## orthorhombic GaIn5Sb6 (C222, #21), +1% (010) biaxial strain
rMS-RPBEl results
V/N: 35.0 A^3/atom

## orthorhombic Co3V2 (Cmcm, #63)
HSE03 results
electronic density of states near the Fermi level (within about 0.2 eV): 0.576 states/eV per atom

## alpha-sodium monouranate
r2SCAN+D4 results
average electronic part of the relative permittivity: 3.577
directionally averaged long-wavelength refractive index: 1.891

## trigonal Sn2AuPd (P-3m1, #164), 2 GPa
DFT (PBEsol) results
V/N: 20.5 A^3/atom

## rhombohedral Ba3SeO6 (R-3, #148)
HSE06 hybrid DFT results
calculated Eg^dir: 4.792 eV

## Co3GeO4 (I-42m)
r2SCAN meta-GGA results
magnetization M: 0.91 μB per atom

## cubic ZnNiC6N6 (Fm-3m, #225)
HSE06 hybrid DFT results
V/N: 19.5 A^3/atom

## LaMnSi (P4/nmm)
MACE-MPA-0 (machine-learned potential) results
ΔHf: -0.54 eV atom⁻¹

## rhombohedral Cu2Fe3 (R-3m, #166)
r2SCAN meta-GGA results
remark: not the ground state
electronic density of states near the Fermi level (within about 0.2 eV): 0.691 states/eV per atom
spin polarisation near the Fermi level: -60.34 %
highest spin magnetic moment among all atomic sites: 2.876 μB

## monoclinic PtSnS2Te2 (P2/m, #10), +1.2% (001) biaxial strain
rev-vdW-DF2 results
electronic density of states near the Fermi level (within about 0.2 eV): 0.212 states/eV per atom
elastic strain energy: 1.436 meV per atom
⟨σ∥⟩ (tension positive): 0.848 GPa

## rhombohedral GaRhRuMn (R3m, #160), 12 GPa
r2SCAN meta-GGA results
V/N: 12.8 A^3/atom

## trigonal discandium carbide (Sc2C) (P-3m1, #164)
PET-OMat-S (machine-learned potential) results
Voigt–Reuss–Hill shear modulus: 24.04 GPa
Hill Young's modulus EH: 64.77 GPa
C11: 172.7 GPa
C12: 56.68 GPa
C13: 13.98 GPa
C33: 136.2 GPa

## tetragonal AlYO2S (P4mm, #99), -2.4% (001) biaxial strain
LAK results
onset energy of strong light absorption (abs. coeff. 10/μm): 5.059 eV
reflectivity R(λ = 589 nm): 12.84 %
n(589 nm): 2.116
optical extinction coefficient at a wavelength of 589 nm: 0.000
n(193 nm): 2.827
optical extinction coefficient at a wavelength of 193 nm: 0.790

## cubic InYb (Pm-3m, #221)
rVV10 results
electronic density of states near the Fermi level (within about 0.2 eV): 2.123 states/eV per atom
Fermi velocity averaged over the Fermi surface: 1.946 10⁵ m/s

## CoPd2 (I4/mmm)
HSE06 hybrid DFT results
remark: doubtful: it includes the strain energy of another functional's geometry
ΔHf: -0.37 eV atom⁻¹

## monoclinic MoSnSe3Te (Pm, #6)
r2SCAN+rVV10 results
lattice parameter along the a axis: 6.648 Å
b lattice parameter: 3.555 Å
unit-cell edge length c: 6.725 Å
density ρ: 6.422 g/cm^3
mean nearest-neighbour distance: 2.611 Å
conventional unit cell angle β: 109.6 deg

## Sb3AsS3 (R-3m), +1.5% biaxial strain in the (0001) plane, other dimensions held
rev-vdW-DF2 results
electronic density of states near the Fermi level (within about 0.4 eV): 0.118 states/eV per atom
elastic strain energy: 4.200 meV per atom
⟨σ∥⟩ (tension positive): 1.786 GPa

## rhombohedral MoNbN2 (R-3m, #166)
r2SCAN meta-GGA results
electronic density of states near the Fermi level (within about 0.2 eV): 0.671 states/eV per atom
Fermi velocity averaged over the Fermi surface: 5.274 10⁵ m/s

## tetragonal Ru5Nb3Ti2 (P4/mmm, #123)
DFT (PBEsol) results
V/N: 14.9 A^3/atom

## BaIrPb (P4/nmm), at 4 GPa
DFT (PBEsol) results
V/N: 26.1 A^3/atom

## monoclinic Al2SeSCl2 (Pm, #6), -2.4% [010] uniaxial strain
HSE06+D3 results
V/N: 25.0 A^3/atom

## triclinic C6H6Br2N2O (P-1, #2), with the lattice vectors of C6H6I2N2O
DD-RSH-CAM results
calculated Eg^dir: 5.938 eV

## rock-salt RbF (Fm-3m), -1% uniaxial strain along [001]
DFT (PBEsol) results
density ρ: 3.956 g/cm^3
mean nearest-neighbour distance: 2.776 Å
shortest Rb nearest-neighbour distance: 2.776 Å
distance from rubidium to the furthest atom in its first coordination sphere: 2.810 Å
strain averaged over the two transverse directions: 0.191 %
experimental value: unstrained RbF (NaCl structure, Fm-3m): density = 3.8665 g/cm³

## In2CuTiS4 (Amm2)
DFT-LDA results
V/N: 22.3 A^3/atom

## trigonal MoCs2I6 (P-3m1, #164), with the lattice vectors of Cs2UI6
r2SCAN meta-GGA results
magnetization M: 0.22 μB per atom

## hexagonal Pt4UB (P6/mmm, #191)
HSEsol results
magnetization M: 0.35 μB per atom

## orthorhombic elemental nitrogen (N) (Immm, #71), 1.5 GPa
DFT-LDA results
remark: doubtful: it relaxed to a cell whose proportions differ from the given one's by over 8%
V/N: 14.3 A^3/atom

## rhombohedral NiFeF6 (R-3, #148), with the lattice vectors of FePdF6
DFT (PBEsol) results
remark: doubtful: the cells may be in different spin or electronic states, so their differences needn't come from the stated change
electronic density of states near the Fermi level (within about 0.2 eV): 0.197 states/eV per atom
spin polarisation near the Fermi level: 76.85 %

## orthorhombic C5H12Cl2N2Pd (P2_12_12_1, #19), 1.5 GPa
rVV10 results
remark: doubtful
conduction-band effective mass: 5.73 mₑ

## rhombohedral Ag3NO3Se (R3c, #161), +0.5% [1-100] uniaxial strain
HSE06 hybrid DFT results
calculated electronic band gap: 1.83 eV

## MnRhCoGe (F-43m), -2% uniaxial strain along [111]
HSE06 hybrid DFT results
magnetization M: 1.29 μB per atom
experimental value: MnRhCoGe (LiMgPdSn-type (Y-type) cubic Heusler, F-43m): saturation moment per atom = 1.225 μB (5 K, vibrating sample magnetometry up to 50 kOe)

## CoIn2TiO6 (R3), +1.5% biaxial strain in the (0001) plane
DFT (PBEsol) results
highest spin magnetic moment among all atomic sites: 2.524 μB
elastic strain energy: 4.833 meV per atom
⟨σ∥⟩ (tension positive): 4.757 GPa